Computed values

- GeSiO4 (space group P2): DFT-PBEsol calculated smallest direct gap 4.313 eV
- MgCdZnO3 (space group P3m1): HSE06@PBE calculated smallest direct gap 1.948 eV
- CuH$_2$OCl (space group Cmcm): DFT-HSE06 calculated smallest direct gap 3.135 eV
- Pb2MgSSe2 (space group Immm), +3% biaxial strain in the (010) plane, other dimensions held: PBE0@PBE calculated smallest direct gap 2.139 eV
- ZnSnF$_6$ (space group Pm), -1% biaxial strain in the (100) plane: HSE06@PBE calculated smallest direct gap 4.114 eV
- Pb$_2$SiSe$_4$ (space group P2$_1$/c), +3% uniaxial strain along [001]: DFT-r2SCAN calculated smallest direct gap 2.052 eV
- YSc2N3 (space group P-3m1): DFT-r2SCAN calculated smallest direct gap 1.115 eV
- Sr2AlNbO6 (space group P4/mmm), -0.8% biaxial strain in the (001) plane: PBE0@PBE calculated smallest direct gap 3.803 eV
- FeSi-type RuGe, -1% biaxial strain in the (111) plane: mBJ calculated smallest direct gap 0.278 eV; vs expt.: unstrained RuGe (B20 cubic, P213): band gap 0.15 eV (ceramic, electrical resistivity)
- Pb$_3$Ti$_2$SnO$_9$ (space group P4mm), +2% biaxial strain in the (100) plane: DFT-HSE06 calculated smallest direct gap 3.565 eV
- LiCuCl$_2$ (space group R$\bar{3}$m), at 6 GPa: DFT-r2SCAN calculated smallest direct gap 3.190 eV
- B$_2$NP (space group C2/m), at 1 GPa: HSE06@PBE calculated smallest direct gap 1.475 eV
- chalcopyrite LiInTe$_2$ (space group I$\bar{4}$2d): HSE06@PBE calculated smallest direct gap 2.141 eV; vs expt.: band gap 1.5 eV (tetragonal, direct)
- ordered Ga$_{0.5}$Al$_{0.5}$As (space group Cm): DFT-PBEsol calculated smallest direct gap 0.913 eV
- AuCu$_2$I$_3$ (space group P3m1): r²SCANh calculated smallest direct gap 1.643 eV
- Ba$_2$SnTiO$_6$ (space group P4/mmm), +4.5% shear strain between [100] and [001]: optB88-vdW calculated smallest direct gap 2.470 eV